Simulation summary

r²SCAN run on CdHgSe2 (P-4m2, no. 115), (001) in-plane biaxial strain of +0.5% finished: E(ε) − E(0) = 0.152 meV per atom, average in-plane stress (tensile positive) = 0.196 GPa
rSCAN run on CoRu3 (P-6m2, no. 187) (remark: doubtful) finished: theoretical band-gap energy = 0.00 eV
PET-MAD-S 1.6 (machine-learned potential) run on Cd5S3SeTe (Imm2, no. 44), pressure: 6 GPa finished: volume = 25.3 Å3/atom
LDA run on CuSe (P4/nmm, no. 129) (remark: doubtful: it includes the strain energy of another functional's geometry) finished: E_form = -0.07 eV atom⁻¹; vs expt.: CuSe (hexagonal, P63/mmc): formation enthalpy -40 kJ/mol
HSEsol run on KLaInTaO6 (P4mm, no. 99) finished: theoretical band-gap energy = 2.96 eV
PBE run on Cs2NaAuCl6 (I4/mmm, no. 139), pressure: 6 GPa finished: volume change = -21.91 %
r²SCAN run on MoVSe4 (P-6m2, no. 187) finished: theoretical band-gap energy = 0.16 eV
PBE+D3(BJ) run on Al2O3 (R-3, no. 148), +1% uniaxial strain parallel to [0001] (remark: without LO-TO splitting) finished: top zone-centre optical mode = 724 cm⁻¹; vs expt.: unstrained Al2O3 (corundum, R-3c): highest zone-centre phonon 751 cm⁻¹ (ceramic, Raman backscattering)
GW (G0W0@PBE) run on anti-litharge CuI finished: theoretical lowest direct band-gap energy E_dir = 2.299 eV; vs expt.: CuI (F-43m): band gap 2.95 eV
PBE run on TiGeO4 (F-43m, no. 216) finished: volume = 23.1 Å3/atom
GW (G0W0@PBE) run on WO3 (Pm-3m), -1.5% uniaxial strain along [001] finished: theoretical band-gap energy = 0.88 eV; vs expt.: unstrained WO3 (P21/c): band gap 2.7 eV
r²SCAN run on L21 Rh2CuSn finished: min. optical phonon freq. at Γ (imag. as negative) = 171.4 cm⁻¹
CHGNet 0.3.0 (machine-learned potential) run on NbMoO5 (Amm2, no. 38), pressure: 4 GPa finished: volume = 13.8 Å3/atom
PBE run on NaMgSb (P4/nmm, no. 129), (001) in-plane biaxial strain of -2.4% (remark: doubtful) finished: static dielectric constant κ = 16.5
HSE06 run on ScCl3, isolated sheet finished: theoretical lowest direct band-gap energy E_dir = 5.515 eV
PBEsol run on NiAs-type MoN (P63/mmc), -0.75% uniaxial strain along [1-100] finished: D(E) averaged from about 0.2 eV below to about 0.2 eV above E_F = 0.467 states/eV per atom, average Fermi velocity = 6.944 10⁵ m/s, E(ε) − E(0) = 0.925 meV per atom, longitudinal stress in uniaxial tension (+) or compression (−) = -3.853 GPa
LDA run on PdMn (P4/mmm, no. 123), constrained to the NiMn lattice (remark: doubtful) finished: average Fermi velocity = 3.846 10⁵ m/s
SevenNet-0 (machine-learned potential) run on PtCu (P-6m2, no. 187) finished: volume = 14.1 Å3/atom
PBEsol run on wurtzite ZnSe (P6_3mc, no. 186), (0001) in-plane biaxial strain of -1.5% (remark: without LO-TO splitting) finished: top zone-centre optical mode = 219 cm⁻¹; vs expt.: unstrained ZnSe (zinc blende, F-43m): highest zone-centre phonon 205 cm⁻¹ (powder, 300 K, Raman scattering)
r2SCAN+rVV10 run on NiMo (P-6m2, no. 187) finished: min. optical phonon freq. at Γ (imag. as negative) = 154.5 cm⁻¹
PBE run on MnFePtCo9 (P3m1), +1% biaxial strain in the (0001) plane finished: theoretical band-gap energy = 0.00 eV
PBE run on Ti3PtSi4 (P2_1/m, no. 11) finished: volume = 15.0 Å3/atom
PBEsol run on VPd3Ni2SiGe2 (Pm, no. 6), (001) in-plane biaxial strain of +1.2% finished: unit cell dimension a = 6.219 Å, b = 3.614 Å, c-axis length = 6.189 Å, ρ = 8.963 g/cc, average nearest-neighbour interatomic distance = 2.401 Å, minimum distance from Pd to its nearest neighbors = 2.503 Å
PBE run on SnBiSbTe4, isolated sheet, +2% in-plane uniaxial strain perpendicular to the shortest lattice vector finished: E_vac − E_VBM = 5.10 eV
Stillinger-Weber (force field) run on Cd3Zn3S5Te (P3m1, no. 156) finished: compression modulus = 85 GPa
PBE run on MgS (P3m1, no. 156), (0001) in-plane biaxial strain of -1% finished: min. optical phonon freq. at Γ (imag. as negative) = 34.51 cm⁻¹, ⟨ε_∞⟩ = 4.043, isotropically averaged refractive index n(λ → ∞) = 2.011, birefringence (n_e − n_o) = 0.009; vs expt.: unstrained MgS (Fm-3m): refractive index 2.268 (at 589 nm, 298 K); unstrained MgS (rock-salt, Fm-3m): electronic permittivity 5.11
PBE run on LaCrAl4 (Pmma) finished: magnetization M = 0.39 μ_B/atom
PET-MAD-S 1.6 (machine-learned potential) run on Hf3Zr4C2N5 (I4mm, no. 107) finished: E_form = -1.73 eV atom⁻¹
PBEsol run on Ti6CP5 (P2/m, no. 10) finished: volume = 14.1 Å3/atom
PBEsol run on TaNb5AsP5 (Cm, no. 8), (010) in-plane biaxial strain of +1.5% finished: unit cell dimension a = 12.01 Å, b = 3.288 Å, c-axis length = 10.19 Å, ρ = 7.535 g/cc, average nearest-neighbour interatomic distance = 2.535 Å, minimum distance from Nb to its nearest neighbors = 2.522 Å
r²SCAN run on TaVNbCN2 (Amm2, no. 38), (010) in-plane biaxial strain of +3% finished: unit cell dimension a = 5.819 Å, b = 8.858 Å, c-axis length = 5.270 Å, ρ = 8.922 g/cc, average nearest-neighbour interatomic distance = 2.074 Å, minimum distance from Ta to its nearest neighbors = 2.188 Å
rev-vdW-DF2 run on Sn4SSeTe2 (Pm, no. 6) finished: volume = 29.2 Å3/atom